DFT (r2SCAN) run on TaNb9 in P4/mmm finished: volume = 18.0 Å³ per atom
r²SCAN+rVV10 run on Bi2MnTe6Tl3 in #12 finished: volume = 32.4 Å³ per atom
r²SCAN+rVV10 run on BiLaNa2Se4 in #10 finished: volume = 27.2 Å³ per atom
DFT (r2SCAN) run on AgNZr2 in #63 finished: volume = 16.2 Å³ per atom
DFT (r2SCAN) run on LiYSn in Pnma finished: volume = 23.2 Å³ per atom
DFT (r2SCAN) run on AlLa2Ni2 in #15 finished: volume = 20.8 Å³ per atom
DFT (r2SCAN) run on Rb6OsF12 in R-3 finished: volume = 24.3 Å³ per atom
DFT (r2SCAN) run on YZrN2 in P4/mmm finished: volume = 13.2 Å³ per atom
r²SCAN+rVV10 run on GaS2Te3Y6 in #12 finished: volume = 25.7 Å³ per atom
DFT (r2SCAN) run on RuCd2H6 in Fm-3m finished: volume = 9.0 Å³ per atom
DFT (r2SCAN) run on AgBiCuO4 in Imma finished: volume = 13.7 Å³ per atom
DFT (r2SCAN) run on Co3CuSc2 in #166 finished: volume = 14.0 Å³ per atom
r²SCAN+rVV10 run on AgCl6InK2 in #14 finished: volume = 25.9 Å³ per atom
DFT (r2SCAN) run on BaSrZnGa in F-43m finished: volume = 31.6 Å³ per atom
DFT (r2SCAN) run on HfTi3Zn2 in P4mm finished: volume = 16.9 Å³ per atom
DFT (r2SCAN) run on Y2Ir5B2 in R-3m finished: volume = 15.0 Å³ per atom
DFT (r2SCAN) run on BiO3PbRb in #11 finished: volume = 20.6 Å³ per atom
DFT (r2SCAN) run on Fe5Ni2Ir in I4/mmm finished: volume = 12.2 Å³ per atom
r²SCAN+U+rVV10 run on Fr2NaVCl6 in Fm-3m finished: volume = 27.7 Å³ per atom
DFT (r2SCAN) run on Ti5Ga4 in P63/mcm finished: volume = 16.0 Å³ per atom [measured: volume 16.21 Å³/atom (diffraction)]
DFT (r2SCAN) run on Ge2Mg2Sr in #139 finished: volume = 23.4 Å³ per atom
DFT (r2SCAN) run on GaNb2 in #140 finished: volume = 17.0 Å³ per atom
DFT (r2SCAN) run on HoNiGe3 in Cmmm finished: volume = 17.6 Å³ per atom
r²SCAN+rVV10 run on BaCuScSe3 in #11 finished: volume = 24.7 Å³ per atom
r²SCAN+U+rVV10 run on AuCl6Cu2 in #15 finished: volume = 22.8 Å³ per atom
r²SCAN+rVV10 run on As2BaCdNa in #12 finished: volume = 27.6 Å³ per atom
DFT (r2SCAN) run on Ti3Mn5P4 in Pm finished: volume = 12.8 Å³ per atom
DFT (r2SCAN) run on CaK2Nb2O7 in #139 finished: volume = 14.2 Å³ per atom
DFT (r2SCAN) run on NiY2 in #12 finished: volume = 24.5 Å³ per atom
r²SCAN+rVV10 run on Ag4Se4Zr in #121 finished: volume = 25.5 Å³ per atom
DFT (r2SCAN) run on Au4SnSr in #12 finished: volume = 23.0 Å³ per atom
DFT (r2SCAN) run on C2CaNa2O6 in #148 finished: volume = 11.9 Å³ per atom [measured: C2CaNa2O6 (Pbca): volume 12.20 Å³/atom (296 K, diffraction)]